DFT results

β-germanium(IV) nitride(0001), 7.7 Å thick by PBE0@PBE -> calculated band gap 2.80 eV
WO3 in P4/nmm by GW (G0W0 from PBE) -> calculated band gap 1.08 eV [observed: WO3 (P21/c): band gap = 2.7 eV]
zinc-blende cadmium telluride(110) in F-43m, #216, 4.7 Å thick by LAK -> calculated band gap 2.24 eV [observed: bulk CdTe (zincblende, F-43m): band gap = 1.43 eV (298 K)]
wurtzite aluminum nitride in P63mc, #186 by PBEsol -> calculated band gap 3.92 eV [observed: band gap = 6.3 eV (2H wurtzite, direct)]
WMoS4 in P-6m2 by rev-vdW-DF2 -> calculated band gap 0.77 eV [observed: WMoS4 (alloy, P63/mmc): band gap = 1.4 eV (photoluminescence at ambient conditions)]
Cs6OBr4 in R-3c, #167 by HSE06@PBE -> calculated band gap 3.50 eV
ZrTiO4 (zirconium titanate) in Pmma, #51 by HSE06 -> calculated band gap 3.50 eV [observed: ZrTiO4 (alloy, Pbcn): band gap = 3.65 eV (diffuse reflectance at room temperature)]
monoclinic HfO2 in P21/c, (010) surface, 7.8 Å film by PBE (remark: doubtful: the cell's symmetry or starting geometry may have kept it from a lower structure) -> calculated band gap 1.80 eV [observed: bulk HfO2 (monoclinic, P21/c): band gap = 5.8 eV]
NaSbO2 in C2/c by PBE -> calculated band gap 1.48 eV
BaAl2B2O7 in R32 by HSE06 -> calculated band gap 6.29 eV [observed: optical gap = 6.19 eV]
InAlO3 in R3c, #161 by HSE06 -> calculated band gap 4.09 eV
VB2 (vanadium diboride), (11-20) slab, thickness ≈ 8 Å by PBE -> calculated band gap 0.00 eV
alpha-Sr2VO4 in I4/mmm, (001) surface, 6.3 Å film by HSE06 -> calculated band gap 0.00 eV [observed: Sr2VO4 (I4/mmm): band gap = 0.2 eV (film, optical conductivity)]
Al2PAs in Cm, #8 by SCAN -> calculated band gap 1.69 eV
TiPtSi2(100) in Pmn21, #31, 7.1 Å thick by LDA -> calculated band gap 0.00 eV
Sc5AlN6 in C2/m, (100) surface, 19.9 Å film by HSE06+D3(BJ) -> calculated band gap 1.05 eV
Si2SbAs3O14 in P3, #143 by HSEsol -> calculated band gap 4.39 eV
beta-silicon nitride(0001), 7.3 Å thick by LDA -> calculated band gap 1.71 eV [observed: bulk Si3N4 (amorphous): band gap = 5.0 eV (298 K)]
InGaSe2 in P3m1, #156, freestanding sheet, number of layers: 1 by HSE06@PBE -> calculated band gap 2.35 eV
K2Ge2CS(11-20) in P3m1, #156, 7.0 Å thick by PBE -> calculated band gap 0.39 eV
Sn2Ge2SeTe3(010) in Cm, #8, 6.5 Å thick by HSE06@PBE -> calculated band gap 1.01 eV
ZrSiO4 (zirconium orthosilicate) in I41/amd, #141 by PBE0@PBE -> calculated band gap 7.49 eV [observed: band gap = 6.5 eV (body-centred tetragonal, approximate experimental value)]
Sb2Se3 in Pnma, sheet, 2 layers by LDA -> calculated band gap 0.68 eV [observed: bulk Sb2Se3 (Pnma): band gap = 1.2 eV (300 K)]
alpha-zinc dichloride(110), 5.8 Å thick by GLLB-SC -> calculated band gap 7.26 eV
LaAl2GaO6 in R3, #146 by PBEsol -> calculated band gap 3.93 eV
In2SeS in Cm, sheet, 1 layer by HSE06@PBE -> calculated band gap 2.52 eV
NaYAsBr in R3m, #160 by LDA -> calculated band gap 1.90 eV
In2AlAs3(100) in I-4m2, #119, 8.4 Å thick by HSE06@PBE -> calculated band gap 1.64 eV
CoAg in P4/nmm by PBEsol -> calculated band gap 0.00 eV
anatase (titania) by r2SCAN -> calculated band gap 2.51 eV [observed: band gap = 3.2 eV (anatase, bulk value)]
TiV4Si3 in I4/mcm, (101) surface, 6.3 Å film by PBE -> calculated band gap 0.00 eV
InBNSb in P3m1, (11-20) surface, 7.2 Å film by PBEsol -> calculated band gap 0.20 eV